At the HSE06 level, Zn$_6$S$_3$Se$_2$Te [P3m1, #156] (remark: without LO-TO splitting) shows a highest zone-center phonon of 330 cm⁻¹.

Measurements on Cu2CdGeS4 (Pmn21) find a highest zone-centre phonon of 388 cm⁻¹ (powder, 295 K, micro-Raman). According to LDA, stannite copper cadmium germanium sulfide (remark: without LO-TO splitting) has a highest zone-center phonon of 375 cm⁻¹.

According to PBEsol, Au$_2$AgGa [R-3m, #166] (remark: without LO-TO splitting) has a highest zone-center phonon of 185 cm⁻¹.

At the r2SCAN level, CsMgZn$_3$As$_3$ [Pmm2, #25] (remark: without LO-TO splitting) shows a highest zone-center phonon of 312 cm⁻¹.

At the PBEsol level, SrAg2S2 [P-3m1] (remark: without LO-TO splitting) shows a highest zone-center phonon of 260 cm⁻¹.

At the PBEsol level, MgPb$_2$S$_3$ [Immm, #71] (remark: without LO-TO splitting) shows a highest zone-center phonon of 249 cm⁻¹.

At the PET-OMat-S (machine-learned potential) level, Zr$_2$RhHg [P4/mmm, #123] (remark: without LO-TO splitting) shows a highest zone-center phonon of 186 cm⁻¹.

At the PET-OMAD-S (machine-learned potential) level, Si4GeSn3 [R3m] (-2% biaxial strain in the (0001) plane) (remark: without LO-TO splitting) shows a highest zone-center phonon of 447 cm⁻¹.

According to HISS, BeHg3S4 [I-42m] (-1% biaxial strain in the (001) plane) (remark: without LO-TO splitting) has a highest zone-center phonon of 510 cm⁻¹.

At the GFN1-xTB (tight binding) level, ordered Ga$_{0.2}$Al$_{0.8}$As [I-4, #82] (remark: without LO-TO splitting) shows a highest zone-center phonon of 341 cm⁻¹.

According to PBEsol, Al$_3$PAs$_2$ [Imm2, #44] (biaxially strained by -3% in the (001) plane) (remark: without LO-TO splitting) has a highest zone-center phonon of 433 cm⁻¹.

At the PET-MAD-S 1.6+D3(BJ) (machine-learned potential) level, ordered FrCs$_{0.5}$K$_{1.5}$Cl$_3$ [C2/m, #12] (remark: without LO-TO splitting) shows a highest zone-center phonon of 141 cm⁻¹.

At the HSE06 level, Z-phase TaCrN (remark: without LO-TO splitting) shows a highest zone-center phonon of 612 cm⁻¹.

At the r2SCAN+D3(BJ)-ATM level, cesium hydrosulfide (CsHS) [P2$_1$/m, #11] (remark: without LO-TO splitting) shows a highest zone-center phonon of 2664 cm⁻¹.

At the PBEsol level, TiAl3-type TaPd$_3$ ([100] axis strained uniaxially by +2.4%) (remark: without LO-TO splitting) shows a highest zone-center phonon of 213 cm⁻¹.

At the PET-OMat-S+D3(BJ) (machine-learned potential) level, MgBi$_2$O$_6$ [P4$_2$/mnm, #136] ([001] axis strained uniaxially by +2%) (remark: without LO-TO splitting) shows a highest zone-center phonon of 636 cm⁻¹.